{"formula": "Nb3VO8F4", "sg": "Pmm2", "xc": "HSE", "ΔE_f [eV atom⁻¹]": -2.9}
{"formula": "Ga4P3Bi", "sg": "I-42m", "xc": "r²SCAN", "ΔE_f [eV atom⁻¹]": -0.3}
{"formula": "ordered Hf0.5Ti0.5MoN", "sg": "Pm", "case": "+6.75% shear strain between [001] and [010]", "xc": "DFT-LDA", "electronic density of states near the Fermi level (within about 0.2 eV) [states/eV per atom]": 0.451, "elastic strain energy [meV atom⁻¹]": 29.79, "shear stress [GPa]": 11.35}
{"formula": "ZrSn3S7Te", "sg": "P3m1", "case": "+0.8% uniaxial strain along [1-100]", "xc": "DFT-LDA", "electronic density of states near the Fermi level (within about 0.4 eV) [states/eV per atom]": 0.164}
{"formula": "TiCu4Cd", "sg": "F-43m", "xc": "HSE", "ΔE_f [eV atom⁻¹]": 0.0}
{"formula": "Hf2Nb2WC5", "sg": "R3m", "case": "at 1.5 GPa", "xc": "GGA-PBEsol", "average volume per atom [A^3/atom]": 11}
{"formula": "corundum-type indium(III) oxide", "sg": "R-3c", "case": "-4.5% uniaxial strain along [1-100], other dimensions held", "xc": "HSE", "theoretical energy band gap [eV]": 3.0, "experimental value": "unstrained In2O3 (corundum (α), R-3c): optical gap 3.7 eV"}
{"formula": "K2CuC2O6", "sg": "Fdd2", "case": "at 9 GPa", "xc": "HSE", "average volume per atom [A^3/atom]": 12, "experimental value": "K2CuC2O6 (Fdd2) at ambient pressure: volume 14.11 Å³/atom (diffraction)"}